Computed values

Q: What does PBEsol give for monoclinic scandium hafnium zirconium phosphide Sc₃HfZr₂P₆ (No. 12)?
A: The polycrystalline P-wave velocity is 6.562 km/s, the polycrystalline transverse sound velocity is 3.812 km/s and the Debye temperature ΘD from the average sound velocity is 482.0 K.

Q: What does r²SCAN give for B20 CoSi (P213)?
A: The polycrystalline P-wave velocity is 7.868 km/s, the polycrystalline transverse sound velocity is 4.404 km/s and the Debye temperature ΘD from the average sound velocity is 665.9 K.
In the lab, CoSi (P213) shows a Debye temperature of 625 K (single crystal, from elastic constants, from measured low-temperature elastic constants).

Q: What does PBEsol give for rhombohedral In₃SnGe₂Sb₃ (No. 146)?
A: The polycrystalline P-wave velocity is 3.222 km/s, the polycrystalline transverse sound velocity is 1.686 km/s and the Debye temperature ΘD from the average sound velocity is 189.0 K.

Q: What does PBEsol give for cubic Rb₄HCl₃ (No. 221)?
A: The polycrystalline P-wave velocity is 3.128 km/s, the polycrystalline transverse sound velocity is 1.745 km/s and the Debye temperature ΘD from the average sound velocity is 179.0 K.